PBEsol gives PdCoMn2 (P4/mmm) (uniaxially strained by +1% along [001]) (remark: doubtful) a mean density of states in a window of roughly ±0.2 eV centred on E_F of 0.568 states/eV per atom.
PBEsol gives InYBa2Se5 (Cmc2_1) (-1% isotropic strain within the (001) plane) a cell volume per atom of 29 Å^3/atom. When unstrained InYBa2Se5 (Cmc21) is measured, the volume is 29.37 Å³/atom (153 K, diffraction).
PBEsol gives B2 PdCa a D_calc of 5.808 g/cc, an average nearest-neighbor distance of 3.008 Å, a unit-cell edge length a of 3.473 Å and an average of the 8 shortest interatomic distances from the Pd site of 3.008 Å. Experimentally, PdCa (Pm-3m) has a = 3.518 Å (cP2).
PBEsol gives PdCoOS (R3m) (-2% biaxial strain in the (11-20) plane) a unit-cell edge length a of 2.988 Å, a cell length c of 18.69 Å, a D_calc of 7.206 g/cc, an average nearest-neighbor distance of 1.990 Å, a shortest O nearest-neighbour distance of 1.952 Å and a maximum distance from O to its first-shell neighbors of 1.994 Å.
PBEsol gives TiGe2O6 (C2) (uniaxially strained by -1.5% along [001]) a cell volume per atom of 15 Å^3/atom.
PBE gives PtMg2Li (Fm-3m) a minimum optical phonon frequency ω_min at the Γ point (imaginary modes negative) of 157.4 cm-1.
PET-MAD-S 1.6 (machine-learned potential) gives Hf5C2N3 (R-3m) a Voigt–Reuss–Hill shear modulus of 154.3 GPa, a polycrystalline Young's modulus (Hill) of 375.0 GPa, a C11 of 418.9 GPa, a C12 of 108.2 GPa, a C13 of 134.3 GPa and a C33 of 382.1 GPa.
HSE06@PBE predicts that NaCl-type NaI has a computed min. direct gap of 4.462 eV. Experiment gives it a band gap of 5.9 eV.
EAM (force field) gives CoFe (Amm2) (-2.4% biaxial strain in the (100) plane) an E_strained − E_unstrained of 16.03 meV atom⁻¹ and a mean in-plane stress (negative in compression) of -9.982 GPa.
PBE gives vacancy-ordered double perovskite WCs2Cl6 a Voigt-Reuss-Hill Poisson ratio ν_VRH of 0.294, an aggregate compressional wave velocity V_P of 1.974 km s⁻¹, a polycrystalline transverse sound velocity of 1.067 km s⁻¹ and an elastic Debye temperature θ_D of 111.0 K.
GW (G0W0 from LDA) gives Hf2SSe3 (P3m1) (+2% isotropic strain within the (0001) plane) a computed energy gap of 1.1 eV. Experiment gives unstrained Hf2SSe3 (alloy, P-3m1) a band gap of 1.35 eV (300 K, optical absorption edge).
PBE+U gives CrTl2I6O18 (R-3) a cell volume per atom of 17 Å^3/atom.
PBE predicts that ZnNi2La (P6_3/mmc) (-1.5% isotropic strain within the (10-10) plane) has a mean density of states in a window of roughly ±0.4 eV centred on E_F of 0.657 states/eV per atom, an E_strained − E_unstrained of 3.902 meV atom⁻¹ and a mean in-plane stress (negative in compression) of -2.402 GPa.
PBEsol gives PbCrO4 (Cmmm) a cell volume per atom of 12 Å^3/atom. As measured, PbCrO4 (P21/c) has a volume of 14.62 Å³/atom (diffraction).
PBE predicts that TiVO4 (I41md) (+2.25% biaxial strain in the (001) plane) has a mean density of states in a window of roughly ±0.4 eV centred on E_F of 0.338 states/eV per atom, a spin polarisation in the vicinity of the Fermi level of 92.71 % and a maximum spin magnetic moment on a single atom of 0.750 μ_B.
SevenNet-l3i5+D3(BJ) (machine-learned potential) predicts that Ga4TeSe2S (P3m1) (uniaxially strained by -1% along [11-20]) has an E_strained − E_unstrained of 0.392 meV atom⁻¹ and a uniaxial stress σ (positive in tension) of -0.494 GPa.
PBE predicts that GaBAs2 (P-4m2) (remark: doubtful) has an average high-frequency dielectric constant of 13.60.
r2SCAN+D3(BJ) predicts that Zn3MgS4 (P3m1) (+1.5% isotropic strain within the (0001) plane) (remark: without LO-TO splitting) has a highest Γ-point phonon frequency of 394 cm-1.
HSE06 gives GeSi2O6 (C222) a computed min. direct gap of 6.591 eV.
PW91 gives NbP4 (P4/mmm) a cell volume per atom of 17 Å^3/atom.
GW (G0W0 from LDA) predicts that rock-salt CsF has a computed energy gap of 8.4 eV. Experimentally, it has a band gap of 10.0 eV.
PBE predicts that RuNbB (P-62m) has a computed energy gap of 0.0 eV. As measured, RuNbB (Pmma) has a band gap of 0 eV (a metal, no gap).
r2SCAN gives TiWZr2Si4 (Pm) a mean density of states in a window of roughly ±0.2 eV centred on E_F of 0.476 states/eV per atom.
GFN1-xTB (tight binding) predicts that wurtzite SiC (remark: without LO-TO splitting) has a highest Γ-point phonon frequency of 712 cm-1. In experiments on SiC (3C (zinc blende), F-43m), the highest zone-centre phonon is 797.5 cm⁻¹ (292 K, FTIR reflectance).
PBE predicts that Sn6PrLu (P4/mmm) has a unit-cell edge length a of 4.743 Å, a cell length c of 9.359 Å, a D_calc of 8.110 g/cc, an average nearest-neighbor distance of 3.309 Å, a shortest Sn nearest-neighbour distance of 3.294 Å and a maximum distance from Sn to its first-shell neighbors of 3.370 Å.
PBE predicts that SnIn (Cmme) (-4.5% isotropic strain within the (100) plane) has a mean in-plane stress (negative in compression) of -0.366 GPa.
PBEsol gives AlGa (R-3m) (-3% isotropic strain within the (0001) plane) (remark: doubtful: the k-mesh, or the interpolation on it, may be too coarse; without LO-TO splitting) a highest Γ-point phonon frequency of 235 cm-1.
PBEsol predicts that D022 Al3Ti has a basal-plane resistivity scaling figure of merit (ρ_0λ) of 14.17 10⁻¹⁶ Ω m² and a (ρλ)_c of 15.10 10⁻¹⁶ Ω m².
BLYP gives Pd2Si (Fm-3m) a bulk modulus K of 116 GPa.
MACE-MPA-0 (machine-learned potential) predicts that Zr3HfO8 (P-42m) has a configurational energy (Amm2 ordering taken as zero) of -0.195 meV atom⁻¹.
r2SCAN gives WLiCsO4 (F-43m) a cell volume per atom of 21 Å^3/atom.
r2SCAN predicts that ZnGa2PbO6 (P-6m2) has a ΔH_f of -1.2 eV atom⁻¹.